When NbTa₃As₃P (C2, #5) (+1.6% biaxial strain in the (001) plane) is calculated with PBE, the volume is 17.7 A^3/atom. When LuSc5Ta2O14 (C2) is calculated with PET-MAD-S 1.6+D3(BJ) (machine-learned potential), the volume is 11.6 A^3/atom. When SRO (Pnma, #62) (-3% uniaxial strain along [001]) is calculated with LDA, the calculated band-gap energy is 0.00 eV. Measurements on unstrained SrRuO3 (Pnma) find a band gap of 0 eV (a metal, no gap). When TaTiHfN₃ (P3̄m1, #164) (+1.5% biaxial strain in the (0001) plane, other dimensions held) is calculated with LDA (remark: doubtful), the energy difference ΔE with respect to the unstrained lattice is 10.10 meV/atom. We ran r2SCAN on an isolated sheet of tantalum diselenide (-3% uniaxial strain along a shortest lattice vector) and found that its calculated band-gap energy is 0.00 eV. When lithium monosilicide (Immm, #71) is calculated with r2SCAN, the volume is 19.2 A^3/atom. Experimentally, LiSi (I41/a) has a volume of 15.70 Å³/atom (293 K, diffraction). We ran LDA on NiFeB₂ (Amm2, #38) (+0.5% biaxial strain in the (001) plane) and found that its magnetic moment per atom is 0.26 μ_B/atom. When GeSn₅ (P3m1, #156) is calculated with PBEsol, the volume is 32.6 A^3/atom.